Simulation summary

According to PBEsol, BaHfS3 (Cmmm) has a theoretical electronic band gap of 0.68 eV.

According to PBEsol+DMFT, MnTeF (P3m1) (on the lattice of MnSeF) has a theoretical electronic band gap of 0.00 eV.

According to HSE06, AlIn3P4 (Pm-3m) has a theoretical electronic band gap of 0.00 eV. In the lab, AlIn3P4 (alloy, P63mc) shows a band gap of 2.05 eV (nanostructure, 300 K, cathodoluminescence).

According to LDA, MgCdPt2In2 (P-4m2) (-2% biaxial strain in the (001) plane) has a theoretical electronic band gap of 0.00 eV.

At the HSEsol level, ScHfTi2O4 (P2/m) (on the lattice of ScHfTi2N4) shows a theoretical electronic band gap of 0.00 eV.

At the HISS+SOC level, In2Ga5AlN8 (P3m1) shows a theoretical electronic band gap of 2.05 eV.

At the r2SCAN+SOC level, InGa2B2Bi5 (R3m) (on the lattice of InGa2B2Sb5) shows a theoretical electronic band gap of 0.00 eV.

At the HSE06 level, GaAl2P3 (Imm2) (at 2 GPa) shows a theoretical electronic band gap of 2.25 eV.

At the DD-r2SCANH level, Be2CdZn2Se5 (R3m) shows a theoretical electronic band gap of 2.91 eV.

According to vdW-DF-C09, ScAgS2 (P-421m) has a theoretical electronic band gap of 0.70 eV.

According to HSE03, La2Cd4Zn2GaSn (C222) has a theoretical electronic band gap of 0.00 eV.

At the B3PW91 level, Ag2ScGaSe2Te2 (C2) shows a theoretical electronic band gap of 2.21 eV.